Simulation summary

| Formula | Symmetry | experimental value | Functional | Remark | K0 [GPa] |
|---|---|---|---|---|---|
| Cd4Zn4Se7Te | P3m1 | - | PET-OMat-S (machine-learned potential) | - | 46 |
| Ag5Sn | R32 | - | r2SCAN | - | 94 |
| Sc5Sb4Se | Immm | - | PET-OMat-S (machine-learned potential) | - | 68 |
| Fe2Te | P-3m1 | - | rVV10 | - | 45 |
| Ti3Ir2NiInAl2 | Amm2 | - | PBEsol | - | 176 |
| AgCuGa4 | P4/mmm | - | PBEsol | - | 80 |
| Ni3Co | P63/mmc | - | EAM (force field) | - | 166 |
| LaCoZn | P-62m | - | SevenNet-l3i5 (machine-learned potential) | - | 73 |
| TiW2NbSe8 | P-6m2 | - | rVV10 | - | 48 |
| Nb2VC2 | P4/mbm | - | PET-MAD-S 1.6 (machine-learned potential) | - | 240 |
| Ta3W5 | Im-3m | - | EAM (force field) | - | 260 |
| CoNi2Al2 | R-3m | - | MACE-MPA-0 (machine-learned potential) | - | 153 |
| Cu5Al11 | P4mm | - | PBEsol | - | 104 |
| ZrTi3Ni4Ge4 | P-43m | - | r2SCAN | - | 156 |
| Sc4Ru3Co | I4/mmm | - | PBEsol | - | 150 |
| FrK2F3 | P-3m1 | - | PBEsol | - | 29 |
| Sc4P3N | Pm-3m | - | r2SCAN | - | 113 |
| CsReCl6 | R-3 | - | PET-OMat-S (machine-learned potential) | - | 6 |
| Ba2YS3 | C2/m | - | PBEsol | - | 61 |
| BaMg2AgZn | I4mm | - | PET-MAD-S 1.6 (machine-learned potential) | - | 37 |
| Sr2Ag3In6 | P-62m | - | PBEsol | - | 52 |
| VWAsP | Pmn2_1 | - | SevenNet-0 (machine-learned potential) | - | 151 |
| TiRh2Al3 | P4/mmm | - | PBEsol | - | 166 |
| Mn2Fe4CoPd5 | Pmm2 | - | PET-OMat-S (machine-learned potential) | not the ground state | 121 |
| In3Ga2N5 | R3m | - | GFN1-xTB (tight binding) | - | 84 |
| MgY2Ni | P4/mmm | - | PBEsol | - | 56 |
| ScZr4Ru5 | P4/mmm | - | PET-MAD-S 1.6 (machine-learned potential) | - | 139 |
| Sc2PtNiZn4 | Amm2 | - | PET-OMat-S (machine-learned potential) | - | 100 |
| BaSrCu2O8 | P1 | - | SevenNet-0 (machine-learned potential) | doubtful: it relaxed to a cell whose proportions differ from the given one's by over 8% | 46 |
| Ti3Br2Cl4 | P1 | - | PET-OMat-S+D3(BJ) (machine-learned potential) | - | 33 |
| LaPdAuGe2 | P4/nmm | - | PBEsol | - | 116 |
| scheelite ZrGeO4 | - | bulk modulus 238 GPa (high-pressure angle-dispersive powder X-ray diffraction) | rigid-ion Morse (force field) | - | 247 |